Computed values

According to DFT (r2SCAN), tetragonal NaBa6In2O6 [I4/mmm] has a bulk elastic modulus of 53 GPa. At the hybrid DFT (HSE06) level, MoB2O6 [C2] shows a calculated energy gap of 5.87 eV. At the DFT (r2SCAN) level, orthorhombic Zn3BeS4 [Pmn21] (temperature: 300) shows a largest eigenvalue of κ_lat (r2SCAN, phonon BTE, T = 300 K) of 17.39 W/m-K, a lattice contribution to the thermal conductivity at 300 K (directional average, single isotope per element, r2SCAN + BTE) of 18.18 W/m-K, a four-phonon scattering fraction for heat-carrying modes at 300 K from the Boltzmann transport equation with r2SCAN of 9.0 %, a Λ at κ_cum/κL = 0.5 (r2SCAN phonon BTE, 300 K) of 310.1 nm, a r2SCAN phonon thermal conductivity in the a direction at 300 K from Boltzmann transport theory of 17.05 W/m-K and a lattice thermal conductivity along the b axis at 300 K (BTE, r2SCAN) of 17.38 W/m-K. At the r2SCAN+rVV10 level, chalcopyrite CdSnAs2 [I-42d] shows a rigidity modulus of 25 GPa and a tensile modulus of 66 GPa. In the lab, it shows a Young's modulus of 75.3 GPa. At the DFT (r2SCAN) level, orthorhombic Hf3ZrO8 [Pnnn] shows an E_form of -3.74 eV per atom. According to r2SCAN+rVV10, rhombohedral Al6C3N2 [R-3m] has a mass per unit volume of 3.06 g cm⁻³, a formation energy ΔEcp relative to the most competing phases of 102 meV atom⁻¹, a cohesion energy of 5.68 eV per atom and a density of states at the Fermi energy of 0.06 per eV per atom. As measured, it has a density of 3.04 g/cm³. At the r2SCAN+rVV10 level, the monoclinic Gd2MnIrB4(10-1) surface [P21/m] shows a specific surface energy of 2.02 J/m2. According to r2SCAN+rVV10, orthorhombic TeSeO4 [Pmc21] has a volume per atom of 14.2 Å3/atom. As measured, TeSeO4 (P1) has a volume of 15.14 Å³/atom (diffraction).